Q: What does HSE06 give for Cu2AlGaS4 (I-4, tetragonal) (1:1 superlattice)?
A: The calculated VBM–CBM gap is 2.64 eV.

Task: estimate the PBEsol result for Hf4C2TeSe (R3m, rhombohedral) (2:2 superlattice).
Answer: calculated VBM–CBM gap 0.00 eV

Q: What does optB86b-vdW give for HfNb2 (Cmcm)?
A: The calculated VBM–CBM gap is 0.00 eV.

Task: estimate the PBEsol result for Mn3Co (Pmmn, orthorhombic).
Answer: calculated VBM–CBM gap 0.00 eV

Q: What does HSE06 give for Zr2PtCo3Ge4 (P-4m2, tetragonal)?
A: The calculated VBM–CBM gap is 0.00 eV.

Task: estimate the HSE06 result for cubic antiperovskite Sr3SiO (Pm-3m, cubic).
Answer: calculated VBM–CBM gap 0.29 eV
In the lab, Sr3SiO (Pnma) shows an optical gap of 0.84 eV (from a Tauc plot for a direct gap, at room temperature, by diffuse reflectance, on a pressed powder).

Q: What does PBE0 give for V2CoIrNi2Si6 (Pm, monoclinic) (1:1 superlattice)?
A: The calculated VBM–CBM gap is 1.18 eV.

Task: estimate the HSE06 result for rock-salt CaO (Fm-3m).
Answer: calculated VBM–CBM gap 5.33 eV
Experimentally, it has a band gap of 7.0 eV.

Q: What does HSE06 give for Ba4AgAuO4F2 (C2/m)?
A: The calculated VBM–CBM gap is 3.78 eV.

Q: What does GW (G₀W₀@r2SCAN) give for La4Se3S3 (Pm) (1 + 1 superlattice)?
A: The calculated VBM–CBM gap is 1.66 eV.

Task: estimate the GW (G₀W₀@r2SCAN) result for an atomically thin sheet of Ca2In2S5.
Answer: calculated VBM–CBM gap 2.69 eV

Q: What does LDA give for Ba2MoWO8 (P2/c, monoclinic) (2:2 superlattice)?
A: The calculated VBM–CBM gap is 4.10 eV.